1. MnP-type platinum silicide, (010)-oriented surface, 7.2 Å film: revPBE (remark: doubtful: it includes the strain energy of another functional's geometry) γ_surf 1.31 J/m²
2. CSi2N4 [P21/m], (010) surface, 5.5 Å film: HSE06@PBE computed direct gap Eg,dir 3.887 eV
3. GeSnPCl [R3m]: PBE computed energy band gap 0.00 eV
4. SnC (tin carbide) [R3m], point defect Cu(i) (q = 0), 32-atom cell: PBE+D3(BJ) DOS within ~0.4 eV of EF 0.121 states/eV per atom
5. diamond cubic Si [Fd-3m], (111) surface, 9.5 Å film, hydrogen-capped: PBE ionization potential (IP) 4.84 eV
6. Sc2GaN3 [P-3m1], point defect V(N) (q = 0) (next to 3 Ga and 3 Sc), under -0.5% of biaxial strain in the (0001) plane ({111} on the underlying cubic axes), 24-atom cell: PBEsol mean radial displacement of the defect's first coordination shell (positive outward) 0.043 Å, maximum host-atom displacement 0.051 Å
7. MgGaAlSe4 [I-4]: HSE06@PBE computed max. energy gap near EF 3.299 eV, computed energy gap between occupied and unoccupied states 3.299 eV
8. cubic strontium titanium oxide, point defect Sn(Ti), 1 in 8: PBE ΔE_sub 5.72 eV
9. dhcp cobalt, (0001)-oriented surface, 4.0 Å film: AM05 E_vac − EF 4.77 eV; vs observed: Co (hcp, P63/mmc): work function = 5.1 eV ((0001) face, 300 K, photoemission)
10. NaLiTaNbO6 [R3]: PBE (remark: doubtful: it includes the strain energy of another functional's geometry) enthalpy of formation -2.59 eV atom⁻¹
11. AlB5As6 [Pm], point defect V(As) (q = 0) (site 4 of 6), 24-atom cell: PBEsol (remark: doubtful: the moment doesn't fit the electron count, so bands are partly filled on this k-mesh) total spin magnetic moment of the cell 0.554 Bohr magnetons, largest local magnetic moment (spin contribution) 0.056 Bohr magnetons
12. Ti3C2Ge [P63/mmc], Zr substituting for Ti (3-fold site), 5.56% Zr: r2SCAN lattice parameter a 3.109 Å, length of lattice vector c 17.89 Å, average nearest-neighbor distance at the 3-coordinate dopant site 2.220 Å, volume change per atom 1.438 %
13. TiTaC [Imma], point defect Sc(Ta), 25% Sc: r2SCAN DOS within ~0.4 eV of EF 0.528 states/eV per atom
14. La2Bi [I4/mmm]: PBEsol cell volume per atom 32.7 Å³ per atom
15. TiTa2NbC4 [R3m]: r2SCAN DOS within ~0.4 eV of EF 0.309 states/eV per atom
16. PdSi (palladium monosilicide) [P4/nmm], (001)-oriented surface, 15.1 Å film: LDA (remark: doubtful) DOS within ~0.2 eV of EF 0.220 states/eV per atom
17. LiSbO3 (lithium antimonate) [R-3]: PBE enthalpy of formation -1.69 eV atom⁻¹
18. L12 CuAu3, (111)-oriented surface, 9.2 Å film: PBEsol (remark: doubtful) DOS within ~0.2 eV of EF 0.302 states/eV per atom
19. GaAl3B2N6 [Cm]: LDA computed energy band gap 3.11 eV
20. RuCuAl2 [P4/mmm], (110) surface, 6.4 Å film: LDA (remark: doubtful: it includes the strain energy of another functional's geometry) γ_surf 2.14 J/m²
21. ScInAl2O6 [R3], point defect V(Sc) (q = 0), 40-atom cell, from the pure elements: PBEsol formation energy E_f 13.04 eV
22. double perovskite strontium magnesium tungstate [I4/m], (100)-oriented surface, 8.4 Å film: PBE ionization potential (IP) 5.30 eV
23. Ti2Ga [P6_3/mmc], point defect V(Ti) (q = 0) (14-fold site), 36-atom cell, Ti-rich: LDA (remark: doubtful: it includes the strain energy of another functional's geometry) formation energy E_f 1.87 eV
24. MgCd4ZnS6 [P3m1], Hg substituting for Cd (site 3 of 4), 1 in 16: HSE06@PBE computed max. energy gap near EF 2.340 eV, computed energy gap between occupied and unoccupied states 2.340 eV
25. CeO2 (cerium(IV) oxide) [I4_1/amd], (100)-oriented surface, 8.5 Å film: r2SCAN CBM depth below vacuum 3.61 eV; vs observed: CeO2 (Fm-3m): electron affinity = 4 eV (from conduction band minimum versus vacuum)
26. rhombohedral tungsten disulphide: LDA me* 0.49 m_e
27. gallium antimonide-I, point defect As(Sb), 1 in 16: PBE ΔE_sub -0.21 eV
28. Re2Mo2S5Se3 [Pm]: PET-OMat-S (machine-learned potential) (remark: doubtful: it includes the strain energy of another functional's geometry) mixing energy relative to Mo4S5Se3 and Re4S5Se3 in the Pm structure 5.279 meV/atom
29. cuprite (dicopper oxide), (111)-oriented surface, 9.8 Å film: vdW-DF-C09 ionization potential (IP) 5.03 eV; vs observed: ionisation energy = 5.54 eV (cuprite, simple cubic, (111) face, 300 K, photoemission with 6 eV laser light)
30. delta′-Ti2N [I41/amd], (110) surface, 4.4 Å film: LDA E_vac − EF 2.94 eV
31. beta-gallium(III) nitride, (110)-oriented surface, 6.4 Å film: PBE (remark: doubtful: it includes the strain energy of another functional's geometry) γ_surf 1.88 J/m²
32. β-molybdenum ditelluride, atomically thin sheet, 1 layer: PBE E_vac − EF 4.42 eV; vs observed: MoTe2 (1T' (monoclinic), P21/m): work function = 4.5 eV (film, UPS)